Mo3ReS6Se2 in P3m1 (+1.5% shear strain between [1-100] and [11-20]) was studied in r2SCAN+D3(BJ), where its DOS near EF (about ±0.4 eV) equals 0.235 states/eV per atom, its strain energy per atom equals 0.952 meV per atom and its shearing stress (τ) equals 1.111 GPa.
Within PET-OMat-S (machine-learned potential), intermetallic CoNiAl2 in R3m is found to have a K0 of 129 GPa.
Within rev-vdW-DF2, ordered GeS0.25Se0.5Te0.25 in Pm (-1% uniaxial strain along [010]) is found to have a V/N of 24.2 Å3/atom.
Within r²SCAN, B1 chromium(III) nitride (-3% uniaxial strain along [111]) (remark: not the ground state) is found to have a computed energy gap of 0.00 eV.
Br2Cl3F3 in Cm was studied in PBE+D3(BJ), where its hole effective mass mh* harmonically averaged over directions equals 3.295 m_e.
Within HSE, PbSiP2 in R3m (+1.6% biaxial strain in the (0001) plane, other dimensions held) is found to have a computed smallest direct gap of 1.462 eV.
BaHgAsF in P4/nmm was studied in GGA-PBEsol, where its enthalpy of formation equals -1.75 eV/atom.
Within PET-OMat-S (machine-learned potential), CsCl-type TiRu (-2.4% uniaxial strain along [110]) is found to have a V/N of 14.5 Å3/atom. In experiments on unstrained TiRu (Pm-3m), the volume is 14.42 Å³/atom (diffraction).